{"compound": "BiInAu10", "space_group": "C2", "method": "PBEsol", "volume [Å³ per atom]": 18.4}
{"compound": "ZrW3S4Se4", "space_group": "P-6m2", "system": "-2.4% biaxial strain in the (0001) plane", "method": "GFN1-xTB (tight binding)", "remark": "doubtful: it relaxed to a cell whose proportions differ from the given one's by over 8%", "computed smallest direct gap [eV]": 0.301}
{"compound": "titanium(II) sulfide (TiS)", "space_group": "R-3m", "measured": "volume = 14.86 Å³/atom (diffraction)", "method": "MACE-MPA-0 (machine-learned potential)", "remark": "doubtful: it relaxed to a cell whose proportions differ from the given one's by over 8%", "volume [Å³ per atom]": 14.8}
{"compound": "InBAsSb", "space_group": "Pm", "method": "PET-MAD-S 1.6 (machine-learned potential)", "elastic Debye temperature [K]": 272.1}
{"compound": "tungstenite (tungsten disulphide)", "space_group": "P6_3/mmc", "measured": "band gap = 1.4 eV (2H, bulk, indirect)", "method": "r2SCAN+rVV10", "computed band gap [eV]": 1.15}
{"compound": "B4NAs3", "space_group": "Pmm2", "method": "GFN1-xTB (tight binding)", "volume [Å³ per atom]": 11.2}
{"compound": "MoNbS4", "space_group": "P-3m1", "system": "+0.8% biaxial strain in the (0001) plane", "method": "r2SCAN+D3(BJ)", "lattice constant a [Å]": 3.276, "lattice constant c [Å]": 24.36, "density [g/cm³]": 4.652, "mean distance to the nearest neighbour [Å]": 2.441, "shortest distance from S to its first shell of neighbours [Å]": 2.425, "longest distance from S to its first shell of neighbours [Å]": 2.459}
{"compound": "BaMgBi2Sb2", "space_group": "Cm", "method": "r2SCAN+D3(BJ)", "density of states within about 0.2 eV of the Fermi level [states/eV per atom]": 0.374}
{"compound": "wurtzite CdSe", "space_group": "P63mc", "measured": "volume = 28.05 Å³/atom (diffraction)", "method": "PET-OMAD-S (machine-learned potential)", "volume [Å³ per atom]": 28.2}
{"compound": "Al2Ge4O11", "space_group": "P-1", "method": "r2SCAN+D3(BJ)", "density [g/cm³]": 3.781, "mean distance to the nearest neighbour [Å]": 1.737, "lattice constant a [Å]": 5.278, "lattice constant b [Å]": 5.299, "lattice constant c [Å]": 9.446, "mean distance from the Al site to its 5 nearest neighbours [Å]": 1.848}
{"compound": "Ga2Al2N3As", "space_group": "P3m1", "system": "+1% uniaxial strain along [11-20]", "method": "PBE", "lattice constant a [Å]": 3.324, "lattice constant c [Å]": 11.36, "density [g/cm³]": 4.713, "mean distance to the nearest neighbour [Å]": 2.014, "shortest distance from Ga to its first shell of neighbours [Å]": 1.988, "longest distance from Ga to its first shell of neighbours [Å]": 2.017}
{"compound": "hcp yttrium", "system": "at 2 GPa", "method": "WC", "density of states within about 0.2 eV of the Fermi level [states/eV per atom]": 1.951, "mean Fermi velocity [10⁵ m/s]": 2.581}